First-principles data

When the Rh-Pt-Ni compound Rh2PtNi (P3m1) is calculated with PET-OMat-S (machine-learned potential) (remark: without LO-TO splitting), the highest optical phonon frequency at Γ is 246 cm^-1. When anduoite (As2Ru) (+1.5% axial strain in the [010] direction) is calculated with PBEsol, the mean atomic volume is 16.7 Å³/atom. In experiments on unstrained As2Ru (Pnnm), the volume is 16.61 Å³/atom (diffraction).